Relaxed structures from a DFT study of AlP (F-43m) with O on 3.12% of the P sites (7.6×10²⁰ cm⁻³); periodic array of neutral dopants, at the undoped r2SCAN lattice

They can include metastable forms, forms that only their symmetry keeps from distorting, and reference structures, such as a clean host or a free molecule. Many lattices were held, and may come from another functional.

A doped cell (32 Al, 1 O and 31 P atoms, net moment 0.7 μB), relaxed in r2SCAN on the undoped crystal's lattice:
64
Lattice="10.9567 0 0 0 10.9567 0 0 0 10.9567" pbc="T T T"
P 1.37 1.37 1.37
P 6.848 1.37 1.37
P 4.102 4.102 1.371
P 9.594 4.102 1.369
P 1.37 6.848 1.37
P 6.848 6.848 1.37
P 4.102 9.594 1.369
P 9.594 9.594 1.371
Al 8.219 5.477 2.74
Al 5.477 8.219 2.74
Al 2.737 0.002 2.751
Al 8.243 0.005 2.764
Al 0.002 2.737 2.751
Al 5.453 2.734 2.764
Al 2.734 5.453 2.764
Al 0.005 8.243 2.764
P 6.847 4.102 4.115
P 4.102 6.847 4.115
P 9.594 6.849 4.115
P 6.849 9.594 4.115
P 4.051 1.376 4.167
P 9.645 1.363 4.167
P 1.376 4.051 4.167
P 1.363 9.645 4.167
Al 5.467 0.002 5.48
Al 8.229 2.737 5.48
Al 0.002 5.467 5.48
Al 5.453 5.453 5.484
Al 2.737 8.229 5.48
Al 8.243 8.243 5.484
Al 0.153 0.153 5.631
Al 2.586 2.586 5.631
O 1.37 1.37 6.848
P 6.848 1.37 6.848
P 4.051 4.051 6.841
P 1.37 6.848 6.848
P 6.848 6.848 6.848
P 9.645 9.645 6.841
P 9.645 4.051 6.855
P 4.051 9.645 6.855
Al 2.586 0.153 8.064
Al 0.153 2.586 8.064
Al 8.229 0.002 8.216
Al 5.467 2.737 8.216
Al 2.737 5.467 8.216
Al 8.243 5.453 8.212
Al 0.002 8.229 8.216
Al 5.453 8.243 8.212
P 4.051 1.363 9.529
P 9.645 1.376 9.529
P 1.363 4.051 9.529
P 1.376 9.645 9.529
P 6.849 4.102 9.58
P 4.102 6.849 9.58
P 9.594 6.847 9.58
P 6.847 9.594 9.58
Al 0.002 0.002 10.945
Al 5.453 0.005 10.932
Al 2.737 2.737 10.945
Al 8.243 2.734 10.932
Al 0.005 5.453 10.932
Al 2.734 8.243 10.932
Al 5.477 5.477 10.955
Al 8.219 8.219 10.955

A doped cell (32 Al, 1 O and 31 P atoms, net moment 1 μB), relaxed in r2SCAN on the undoped crystal's lattice:
64
Lattice="10.9567 0 0 0 10.9567 0 0 0 10.9567" pbc="T T T"
Al 2.764 2.764 0.024
Al 5.491 5.49 0.008
P 6.831 1.386 1.349
P 1.387 6.831 1.349
P 9.584 9.584 1.343
P 1.377 1.377 1.37
P 4.123 4.123 1.404
P 9.61 4.096 1.372
P 6.856 6.856 1.374
P 4.096 9.611 1.373
Al 8.214 5.457 2.732
Al 5.457 8.214 2.732
Al 10.942 8.187 2.705
Al 8.187 10.942 2.705
Al 2.727 0.012 2.762
Al 0.012 2.727 2.762
Al 5.447 2.728 2.793
Al 2.728 5.446 2.793
P 9.554 1.351 4.072
P 6.854 4.096 4.129
P 9.584 6.825 4.102
P 4.096 6.854 4.129
P 1.351 9.553 4.071
P 6.825 9.584 4.101
P 4.02 1.384 4.214
P 1.385 4.02 4.214
Al 10.874 10.873 5.392
Al 5.468 0.006 5.481
Al 8.244 2.726 5.487
Al 0.006 5.467 5.481
Al 5.463 5.463 5.484
Al 2.727 8.244 5.487
Al 8.187 8.187 5.46
Al 2.624 2.623 5.769
P 9.554 9.553 6.826
P 6.853 1.377 6.852
P 9.696 4.019 6.859
P 4.105 4.105 6.881
P 6.831 6.83 6.861
P 1.377 6.852 6.851
P 4.02 9.695 6.86
O 1.754 1.752 7.226
Al 2.624 0.294 8.098
Al 0.296 2.622 8.097
Al 8.244 0.011 8.201
Al 5.506 2.763 8.238
Al 8.275 5.446 8.203
Al 2.762 5.506 8.239
Al 0.012 8.243 8.202
Al 5.446 8.274 8.203
P 9.696 1.384 9.494
P 1.385 9.696 9.495
P 4.105 1.405 9.58
P 1.404 4.104 9.581
P 6.885 4.123 9.597
P 4.122 6.885 9.598
P 9.61 6.854 9.571
P 6.854 9.611 9.571
Al 0.006 0.006 10.942
Al 5.464 0.008 10.939
Al 8.275 2.728 10.92
Al 0.008 5.464 10.939
Al 8.214 8.214 10.931
Al 2.728 8.275 10.921
